Calculated properties

At the r²SCAN level, Mo2RuIr5Al4 (space group I4/mmm) (+1.6% uniaxial strain along [100]) (remark: without LO-TO splitting) shows an ω_max(Γ) of 401 cm⁻¹.

At the HSE level, Zr6AlSn (space group P4/mmm) shows a DOS near EF (about ±0.2 eV) of 0.621 states/eV per atom.

According to GGA-PBEsol, cubic perovskite CaNbO3 (space group Pm-3m) has a heat of formation of -2.81 eV per atom.

At the PBEsol0 level, Rb3BAs2 (space group C2/c) shows a calculated electronic band gap of 2.70 eV.

According to PET-OMAD-S (machine-learned potential), hexagonal diamond silicon (space group P63/mmc) has a volume per atom of 20.0 Å³ per atom. In the lab, Si (Fd-3m) shows a volume of 20.02 Å³/atom (298 K, diffraction).

At the HISS+SOC level, Cs2RbRhCl6 (space group Fm-3m) shows a calculated minimum direct band gap of 4.359 eV.

According to GGA-PBEsol, MgZn5S4Se2 (space group P3m1) (-2% biaxial strain in the (0001) plane) (remark: without LO-TO splitting) has an ω_max(Γ) of 397 cm⁻¹.

At the r²SCAN level, Ba2SrSeO6 (space group Fm-3m) shows a total (electronic + ionic) dielectric constant of 16.8.